First-principles data

With r2SCAN meta-GGA, we obtain for ordered Ga0.5Al0.5N (R3m, rhombohedral) (uniaxial [11-20] strain of +0.5%) a lattice constant a of 3.137 Å, a lattice constant c of 15.36 Å, a density of 4.729 g/cm³, a mean distance to the nearest neighbour of 1.902 Å, a shortest distance from N to its first shell of neighbours of 1.883 Å and a longest distance from N to its first shell of neighbours of 1.962 Å.

Calculations on WMoSn (I4/mmm, tetragonal) (+0.5% equibiaxial strain in (001)) with r2SCAN meta-GGA yield a lattice constant a of 3.212 Å, a lattice constant c of 21.86 Å, a density of 11.73 g/cm³, a mean distance to the nearest neighbour of 2.741 Å, a shortest distance from W to its first shell of neighbours of 2.684 Å and a longest distance from W to its first shell of neighbours of 3.219 Å.

With r2SCAN meta-GGA, we obtain for GeSi5 (I-4m2, tetragonal) (at 1 GPa) a lattice constant a of 3.860 Å, a lattice constant c of 16.34 Å, a density of 2.906 g/cm³, a mean distance to the nearest neighbour of 2.356 Å, a shortest distance from Si to its first shell of neighbours of 2.350 Å and a longest distance from Si to its first shell of neighbours of 2.382 Å.

With r2SCAN meta-GGA, we obtain for LiAgAl2Se3Te (P1, triclinic) a lattice constant a of 5.992 Å, a lattice constant b of 6.119 Å, a lattice constant c of 6.935 Å, a density of 4.354 g/cm³ and a mean distance to the nearest neighbour of 2.481 Å.

With r²SCAN+rVV10, we obtain for Sn2S3 (C2/m) a lattice constant a of 6.671 Å, a lattice constant b of 3.849 Å, a lattice constant c of 9.258 Å, a density of 4.801 g/cm³, a mean distance to the nearest neighbour of 2.644 Å and a mean distance from S to its 3 nearest neighbours of 2.670 Å. Experiment gives Sn2S3 (ottemannite, Pnma) a density of 4.806 g/cm³ (calculated from X-ray cell).

Calculations on In2Al3As2Sb3 (R3m) with r2SCAN meta-GGA yield a lattice constant a of 4.341 Å, a lattice constant c of 53.31 Å, a density of 4.728 g/cm³ and a mean distance to the nearest neighbour of 2.610 Å.

With r2SCAN meta-GGA, we obtain for ordered Mg0.25Zn0.75S0.5Te0.5 (R3m, rhombohedral) a lattice constant a of 4.132 Å, a lattice constant c of 40.22 Å, a density of 4.522 g/cm³ and a mean distance to the nearest neighbour of 2.476 Å.

Calculations on InBi3Sb4O12 (P1, triclinic) with r2SCAN meta-GGA (remark: doubtful: two programs disagree under PBEsol) yield a lattice constant a of 5.085 Å.

Calculations on ordered ZnS0.2Te0.8 (I-4, tetragonal) with r2SCAN meta-GGA yield a lattice constant a of 9.430 Å, a lattice constant c of 5.964 Å, a density of 5.443 g/cm³ and a mean distance to the nearest neighbour of 2.498 Å.

With r²SCAN+rVV10, we obtain for W3MoSe2Te6 (P3m1) (+1.2% uniaxial strain along [1-100]) a lattice constant a of 3.503 Å, a lattice constant c of 27.86 Å, a density of 8.872 g/cm³, a mean distance to the nearest neighbour of 2.676 Å, a shortest distance from W to its first shell of neighbours of 2.571 Å and a longest distance from W to its first shell of neighbours of 2.720 Å.

Calculations on Sc2PO (R-3m, rhombohedral) with r2SCAN meta-GGA yield a lattice constant a of 3.464 Å, a lattice constant c of 16.93 Å, a density of 3.878 g/cm³ and a mean distance to the nearest neighbour of 2.405 Å.

Calculations on zinc telluride (ZnTe) (uniaxial [111] strain of -0.8%) with r2SCAN meta-GGA yield a lattice constant a of 6.105 Å, a density of 5.634 g/cm³, a mean distance to the nearest neighbour of 2.638 Å, a shortest distance from Te to its first shell of neighbours of 2.638 Å, a longest distance from Te to its first shell of neighbours of 2.646 Å and a mean transverse strain of 0.182 %. Experiment gives unstrained ZnTe (zincblende (B3), F-43m) a = 6.08 Å. Experiment gives unstrained ZnTe (zincblende, F-43m) a density of 5.636 g/cm³.

Calculations on ruthenium monosilicide (RuSi) (Immm, orthorhombic) with DFT (PBEsol) yield a lattice constant a of 2.914 Å, a lattice constant b of 4.986 Å, a lattice constant c of 7.244 Å, a density of 8.151 g/cm³ and a mean distance to the nearest neighbour of 2.425 Å. Measurements on RuSi (cubic) find a density of 8.246 g/cm³.

Calculations on indium monosulfide (InS) (Pnnm, orthorhombic) with r2SCAN meta-GGA yield a lattice constant a of 4.715 Å, a lattice constant b of 10.65 Å, a lattice constant c of 3.962 Å, a density of 4.904 g/cm³, a mean distance to the nearest neighbour of 2.525 Å and a shortest distance from S to its first shell of neighbours of 2.525 Å. Measurements on InS (Pnnm) find a = 4.451, b = 10.65, c = 3.946 Å (orthorhombic, single crystal, 275 K, single-crystal X-ray diffraction, on the paper's own axes) and a density of 5.2 g/cm³ (orthorhombic, 298 K).

Calculations on ScTaN2 (P63/mmc, hexagonal) with r2SCAN meta-GGA yield a lattice constant a of 3.058 Å, a lattice constant c of 10.59 Å, a density of 9.833 g/cm³ and a mean distance to the nearest neighbour of 2.204 Å. Measurements on ScTaN2 (P63/mmc) find a = 3.053, c = 10.569 Å (ScMN2-type (inverse MAX phase), powder X-ray diffraction).

With r2SCAN meta-GGA, we obtain for Ta2NbMo3 (P4/mmm, tetragonal) a lattice constant a of 3.218 Å, a lattice constant c of 9.637 Å, a density of 12.35 g/cm³, a mean distance to the nearest neighbour of 2.784 Å and a mean distance from Mo to its 8 nearest neighbours of 2.786 Å.

With HSE06 hybrid DFT, we obtain for Mg2Zn3Se4Te (R3m) (-2.4% uniaxial strain along [1-100]) a lattice constant a of 4.092 Å, a lattice constant c of 51.72 Å, a density of 4.495 g/cm³, a mean distance to the nearest neighbour of 2.510 Å, a shortest distance from Se to its first shell of neighbours of 2.464 Å and a longest distance from Se to its first shell of neighbours of 2.575 Å.

Calculations on Mg2CdTeO6 (R3, rhombohedral) with r2SCAN meta-GGA yield a lattice constant a of 5.274 Å, a lattice constant c of 14.27 Å, a density of 5.573 g/cm³ and a mean distance to the nearest neighbour of 1.983 Å.

With r2SCAN meta-GGA, we obtain for 3R-copper aluminum oxide (+1.5% equibiaxial strain in (10-10)) a lattice constant a of 2.837 Å, a lattice constant c of 17.23 Å, a density of 5.026 g/cm³, a mean distance to the nearest neighbour of 1.896 Å, a shortest distance from O to its first shell of neighbours of 1.895 Å and a longest distance from O to its first shell of neighbours of 1.923 Å. In experiments on unstrained CuAlO2 (delafossite, R-3m), a = 2.858, c = 16.958 Å. In experiments on unstrained CuAlO2 (rhombohedral, R-3m), the density is 5.104 g/cm³ (X-ray).

Calculations on ordered Hg0.25Mg0.75Te (Amm2, orthorhombic) (uniaxial [001] strain of +1%) with r2SCAN meta-GGA yield a lattice constant a of 4.589 Å, a lattice constant b of 9.146 Å, a lattice constant c of 13.06 Å, a density of 4.749 g/cm³, a mean distance to the nearest neighbour of 2.805 Å and a shortest distance from Hg to its first shell of neighbours of 2.847 Å.

Calculations on ordered Sc0.5Ga0.25Al0.25N (I-4, tetragonal) with r2SCAN meta-GGA yield a lattice constant a of 4.699 Å, a lattice constant c of 9.161 Å, a density of 3.984 g/cm³, a mean distance to the nearest neighbour of 1.964 Å, a shortest distance from Ga to its first shell of neighbours of 1.978 Å and a longest distance from Ga to its first shell of neighbours of 1.978 Å.

With r2SCAN meta-GGA, we obtain for CoAs2 (P21/c) a lattice constant a of 5.886 Å, a lattice constant b of 5.848 Å, a lattice constant c of 5.936 Å, a density of 7.536 g/cm³, a mean distance to the nearest neighbour of 2.327 Å and a β of the conventional cell of 115.8 °. Measurements on it find a = 5.911, b = 5.868, c = 5.959 Å (powder, on the paper's own axes) and a density of 7.479 g/cm³ (deformed marcasite, 299 K).

Calculations on InGeAsS (P3m1, trigonal) with r²SCAN+D3(BJ) yield a lattice constant a of 3.822 Å, a lattice constant c of 7.968 Å, a density of 4.851 g/cm³ and a mean distance to the nearest neighbour of 2.488 Å.

Calculations on KSrHgSb (F-43m, cubic) with r2SCAN meta-GGA yield a lattice constant a of 8.103 Å, a density of 5.606 g/cm³ and a mean distance to the nearest neighbour of 3.509 Å.